First-principles data

As measured, WO3 (P21/c) has a volume of 13.24 Å³/atom (diffraction). Calculations on pyrochlore WO$_{3}$ with r2SCAN yield a volume of 16.8 Å³/atom.
Calculations on Ba$_{4}$Ge$_{4}$H (space group Pmc2$_{1}$) with r2SCAN+rVV10 yield a formation energy of -0.71 eV/atom.
Measurements on InAgO2 (R-3m) find a volume of 14.63 Å³/atom (diffraction). With optB86b-vdW, we obtain for delafossite InAgO$_{2}$ (space group R-3m) a volume of 14.9 Å³/atom.
Calculations on SnSe:Na ([Na] = 10^17.7 cm⁻³, growth temperature 360 °C, anion share 1) with VASP (PBEsol) yield a log10 of the holes per cm³ of 19.72, a log10 of the solubility per cm³ of 20.43 and a supersaturation of -0.497 eV.
With HSE06, we obtain for AlTlS$_{2}$ (space group C2/m) a computed least direct gap of 3.27 eV, a density of 4.40 g/cm³ and an energy above competing phases of 15 meV/atom.
With learned potential, on a structure that it relaxed and DFT didn't, we obtain for the gamma-Ni$_{31}$Si$_{12}$(10-10) surface an adsorption energy of C by a learned potential, on a structure that it relaxed and DFT didn't of 1.42 eV, an adsorption energy of O by a learned potential, on a structure that it relaxed and DFT didn't of -0.44 eV and an adsorption energy of C less that of O by a learned potential, on a structure that it relaxed and DFT didn't of 1.86 eV.
With HSE06 with PBE spin-orbit shift and PBE potential alignment, we obtain for the cation-first junction between GaIn$_{3}$As$_{4}$ and underlying Ga$_{3}$InAs$_{4}$ held at +0.8% strain (remark: positive if it keeps its carrier in the second material) a valence band offset of -0.0969 eV and a conduction band offset of -0.167 eV.
In experiments on LiPt2 (Fd-3m), the volume is 18.29 Å³/atom (diffraction). Calculations on LiPt2 (space group P63/mmc) with PBE yield a volume of 14.7 Å³/atom.
As measured, AlF3 (R-3c) has a volume of 10.92 Å³/atom (diffraction). Calculations on ReO3-type AlF$_{3}$ with r2SCAN+rVV10 yield a volume of 11.6 Å³/atom.
Calculations on KNO$_{2}$ (space group P2$_{1}$/c) with HSE06 yield a computed least direct gap of 4.56 eV.
With VASP (PBEsol), we obtain for a Σ3(111) Nb boundary containing Ni solute a segregation energy of -1.22 eV per solute, an embrittling potency of -0.728 eV per solute, a segregation energy of the least bound solute of -1.22 eV and a boundary expansion of 0.425 Å.
With r2SCAN, we obtain for V$_{5}$Mg$_{3}$B$_{12}$ (space group Pmm2) a density of 4.29 g/cm³, an energy above competing phases of 126 meV/atom, a cohesive energy of 5.63 eV/atom and a states at Fermi level of 0.25 per eV per atom.